DFT results

Formula & Space group & experimental value & Method & Remark & Magnetization M [μB per atom] \\
\hline
Eu2Pt2SiP & P-6m2 & - & DFT (PBE) & - & 0.00 \\
HfCoSi & Pnma & - & r2SCAN meta-GGA & - & 0.27 \\
MnSbO2Cl & No. 14 & - & r2SCAN meta-GGA & - & 0.00 \\
Rb4CaBr6 & No. 167 & - & r²SCAN+rVV10 & - & 0.00 \\
Ho3Mg3PtIn2 & No. 189 & - & r2SCAN meta-GGA & 4f moments left out & 0.00 \\
TaNbN2 & P-6m2 & - & r2SCAN meta-GGA & - & 0.00 \\
IrOs2O6 & No. 136 & - & DFT (PBEsol) & - & 0.00 \\
KTi2F7 & P4/m & - & r²SCAN+U & - & 0.00 \\
NiSeO3·H2O & Ama2 & - & r²SCAN+U & - & 0.00 \\
tetragonal WO3 & No. 130 & - & r²SCAN+rVV10 & - & 0.00 \\
LiLaGe & P63/mmc & - & r2SCAN meta-GGA & - & 0.00 \\
CuTiF4 & No. 14 & - & r²SCAN+rVV10 & the magnetic order is undecided & 0.17 \\
RbCrI3 & No. 62 & - & r2SCAN meta-GGA & - & 0.80 \\
Co3O4 & No. 227 & - & r²SCAN+rVV10 & - & 0.00 \\
Ta4FeGe & P4/mcc & - & r2SCAN meta-GGA & - & 0.00 \\
Li2MgGa & Fm-3m & - & r2SCAN meta-GGA & - & 0.00 \\
NaAuS2 & No. 12 & - & HSE06 hybrid DFT & - & 0.00 \\
Ti2Tc & P4/mmm & - & r2SCAN meta-GGA & - & 0.00 \\
Sc3Cu4Si2B2 & No. 71 & - & r2SCAN meta-GGA & - & 0.00 \\
RuBeSi & No. 107 & - & DFT (PBE) & - & 0.00 \\
ErRh2Si & No. 62 & - & DFT (PBE) & 4f moments left out & 0.00 \\
HgNiF6 & No. 166 & - & r2SCAN meta-GGA & - & 0.00 \\
MnBe2C2 & No. 164 & - & r²SCAN+rVV10 & - & 0.00 \\
Rb2CuMnCl6 & No. 5 & - & r²SCAN+U+rVV10 & - & 0.00 \\
TlLaP2Se6 & No. 4 & - & r²SCAN+rVV10 & - & 0.00 \\
RbCr2F6 & No. 227 & - & DFT (PBE) & - & 0.78 \\
SrMgZnBi2 & No. 156 & - & HSE06+D3 & - & 0.00 \\
AgReO4 & No. 88 & - & r²SCANh & - & 0.00 \\
Na2NiSiO4 & No. 7 & - & r²SCAN+U & - & 0.00 \\
LaCo3PtBe4 & No. 107 & - & r2SCAN meta-GGA & - & 0.00 \\
LiCuS & No. 1 & - & HSE06 hybrid DFT & - & 0.00 \\
alpha-NaFeO2 & - & saturation moment per atom = 1.25 μB (in a saturating field, pulsed-field magnetization to 25 T) & r2SCAN meta-GGA & - & 0.00 \\